First-principles data

compound, space group, theory, theoretical bandgap [eV], expt.
lithium magnesium germanate, #91, HSE06 hybrid DFT, 5.81, "Li2MgGeO4 (orthorhombic Pmn2_1, Pmn21): band gap = 5.47 eV (powder, 300 K, diffuse reflectance spectroscopy)"
BiOF, P213, r2SCAN meta-GGA, 3.76, BiOF (P4/nmm): band gap = 3.4 eV
Cs3InSe3, #176, r2SCAN meta-GGA, 2.31, -
Sb2SrZn2, #164, HSE06 hybrid DFT, 0.38, "band gap = 0.27 eV (polycrystal, thermal gap from the Seebeck maximum)"
Ge3OsRu, #30, HSE06 hybrid DFT, 1.14, -
Cd4KP3, #166, HSE06 hybrid DFT, 0.61, -
MoONCl, P21/m, HSE06 hybrid DFT, 2.06, -
B2O6TiZn, #148, HSE06 hybrid DFT, 4.47, -
AsK3O3, #198, HSE06 hybrid DFT, 4.81, -
potassium oxide, #164, HSE06 hybrid DFT, 2.19, -
Ag2S4SiZn, #7, HSE06 hybrid DFT, 2.93, "band gap = 3.28 eV (monoclinic, direct)"
ScTaS4, P2/m, vdW-DF3-opt2, 0.00, -
cubic antiperovskite Mg3NSb, -, HSE06 hybrid DFT, 1.41, "Mg3NSb (Pm-3m): smallest direct gap = 1.3 eV (film, 295 K, optical absorption onset)"
CoGeMg, #129, r²SCAN+rVV10, 0.00, -
Cs3KHBr5, P63/m, HSE06 hybrid DFT, 5.70, -
GeK2Li2Se4, #21, HSE06 hybrid DFT, 2.24, -